With r2SCAN+rVV10, we obtain for α-GeSe (Pnma, no. 62) a modulus of rigidity of 20 GPa and a Young's modulus of 49 GPa.
With r2SCAN+rVV10, we obtain for C₅H₁₁N (P2₁/c, no. 14) a ΔHf of -0.16 eV/atom.
With r²SCAN, we obtain for Ho2Ni2Al (Immm) a crystal density of 8.66 g/cm3, an energy relative to the most stable decomposition products of -10 meV atom⁻¹ and a DOS at the Fermi level of 0.55 per eV per atom.
Experimentally, LiYF4 (I41/a) has a volume of 11.93 Å³/atom (diffraction). Calculations on scheelite LiYF₄ with GGA-PBE yield an atomic volume of 12.3 Å³/atom.
With r2SCAN0, we obtain for Cs₂HfF₆ (P3̄m1, no. 164) a computed Eg^dir of 10.89 eV, a crystal density of 5.31 g/cm3 and an energy relative to the most stable decomposition products of -37 meV atom⁻¹.
Calculations on Li₂EuCu₂ (I4/mmm, no. 139) with r²SCAN yield a ΔHf of -0.01 eV/atom.
Calculations on Er2AlGe2 (Immm) with r²SCAN (remark: the crystal is unstable) yield an energy released on O₂ uptake of 11.09 eV per molecule.
Calculations on SiHF3 (P21/c) with r2SCAN+D4 yield a ΔHf of -2.55 eV/atom.
With r2SCAN+rVV10, we obtain for HfWI₇ (Cm, no. 8) a net magnetization of 0.00 μ_B/atom.
With r²SCAN, we obtain for LuCo₅P₃ (Pnma, no. 62) (remark: the magnetic order is undecided) a maximum local magnetic moment of 1.41 μ_B, a saturation magnetization of 0.11 T, an unsigned degree of spin polarisation at EF of 5 % and a magnetic energy difference ΔE = E_other − EFM (lowest-energy other order) of -3 meV per magnetic atom.
Calculations on MnFeVO₄ (Imma, no. 74) with r2SCAN+U yield a net magnetization of 0.29 μ_B/atom.
With r²SCAN, we obtain for BaSrMo₂O₆ (P4/mmm, no. 123) a crystal density of 6.55 g/cm3, an energy relative to the most stable decomposition products of -1 meV atom⁻¹, an E_coh per atom of 5.85 eV/atom and a DOS at the Fermi level of 0.30 per eV per atom.
With r2SCAN+rVV10, we obtain for BaCaP6 (Cm) a crystal density of 3.38 g/cm3, an energy relative to the most stable decomposition products of 56 meV atom⁻¹ and an E_coh per atom of 3.97 eV/atom.
Experimentally, B2O3 (α, hexagonal, P3121) has a band gap of 9.0 eV. With HSE06, we obtain for B₂O₃ (Cc, no. 9) a computed VBM–CBM gap of 7.73 eV.
With r²SCAN, we obtain for ScNi₄Zn (F4̄3m, no. 216) a crystal density of 7.66 g/cm3, an energy relative to the most stable decomposition products of -31 meV atom⁻¹, an E_coh per atom of 4.40 eV/atom and a DOS at the Fermi level of 0.59 per eV per atom.
Calculations on Ag₂Te (P2₁2₁2₁, no. 19) with r2SCAN with spin-orbit coupling yield a CBM Rashba splitting parameter calculated with r²SCAN of 1.61 eV Å, a fraction of the CBM spin texture along a single axis (r2SCAN) of 88 %, a r²SCAN-calculated overall uniaxial share of spin polarisation at the conduction band edge of 86 % and a valley splitting Δv of the valence band edge at the r²SCAN level of 0.000 meV.
With r²SCAN, we obtain for CoAlVO₄ (Imma, no. 74) an atomic volume of 10.0 Å³/atom.
Calculations on ZnMnO₂ (Cm, no. 8) with r2SCAN+U yield a maximum local magnetic moment of 4.02 μ_B, a saturation magnetization of 0.00 T and a magnetic energy difference ΔE = E_other − EFM (lowest-energy other order) of -86 meV per magnetic atom.
Calculations on Ti₂RuOs₃Ge₂ (P4/nmm, no. 129) with r²SCAN yield a ΔHf of -0.51 eV/atom.
Calculations on MgZrN₂ (Fd3̄m, no. 227) with r²SCAN yield a ΔHf of -1.59 eV/atom.
With r²SCAN, we obtain for RaCa(CO3)F2 (P63/mmc) a ΔHf of -3.07 eV/atom.
Calculations on K₃TaSe₆ (C2, no. 5) (spin-paired calculation) with r²SCAN yield a ΔHf of -1.03 eV/atom.
With r²SCAN, we obtain for BaNi₂Sb₂ (P4/nmm, no. 129) an atomic volume of 22.0 Å³/atom.
Calculations on Cs₂AgCrS₄ (I4̄, no. 82) with GGA-PBE yield a net magnetization of 0.12 μ_B/atom.
Calculations on RbAg₂As (I4₁/amd, no. 141) with r2SCAN+rVV10 yield a net magnetization of 0.00 μ_B/atom.
Calculations on NaCdCl₃ (R3̄, no. 148) (spin-paired calculation) with r2SCAN+rVV10 yield an atomic volume of 24.2 Å³/atom.
Calculations on RbMn₂ScTe₄ (Cmme, no. 67) with a study of an altermagnet's splitting in HSE06 (with r2SCAN+rVV10's k-mesh correction) yield an average altermagnetic spin splitting (HSE06) of 0.109 eV.
With r²SCAN, we obtain for Gd₂Sb (I4/mmm, no. 139) a crystal density of 8.26 g/cm3, an energy relative to the most stable decomposition products of -30 meV atom⁻¹, an E_coh per atom of 4.53 eV/atom and a DOS at the Fermi level of 0.47 per eV per atom.
With r²SCAN, we obtain for YPt₂Ga (Cmcm, no. 63) a net magnetization of 0.00 μ_B/atom.
Calculations on BeCo(SeO₃)₂ (C2, no. 5) with r2SCAN+U yield a net magnetization of 0.00 μ_B/atom.
Calculations on full-Heusler Ru₂TaGa with r²SCAN yield a ΔHf of -0.66 eV/atom.
Calculations on LaRu2As2 (I4/mmm) (no spin) with r²SCAN yield a modulus of rigidity of 56 GPa and a Young's modulus of 144 GPa.